Ta₂CrIr (P4/mmm, No. 123), (001) plane strained biaxially by -3.6%
functional: AM05
density of states within about 0.2 eV of the Fermi energy: 0.642 states/eV per atom
mean Fermi speed: 3.540 10⁵ m/s

InGaB₂N₄ (I4̄2m, No. 121)
functional: PET-OMat-S (machine-learned potential)
compression modulus: 218 GPa

K₂ZnO₂ (I4/mmm, No. 139)
functional: PBEsol+D3(BJ)
average volume per atom: 18.3 Å³/atom

RbKLiAs (P2₁/m, No. 11)
functional: PBEsol
remark: doubtful
mean high-frequency relative permittivity: 6.540
n_avg (long-wavelength limit, mean over directions): 2.557

SrO (P63/mmc), started as P63/mmc
functional: N12
average volume per atom: 19.9 Å³/atom
measured: SrO (Fm-3m): volume = 17.19 Å³/atom (298 K, diffraction)

MgSc₂Al (Fm3̄m, No. 225)
functional: HSE06
density of states within about 0.2 eV of the Fermi energy: 0.448 states/eV per atom
mean Fermi speed: 4.626 10⁵ m/s

Na₂BaS₂ (P3̄m1, No. 164)
functional: HSE06
computed minimum direct band gap: 4.029 eV

Na₂InAlSeS₃ (P1, No. 1)
functional: GW (G₀W₀@r²SCAN)
computed electronic band gap: 4.21 eV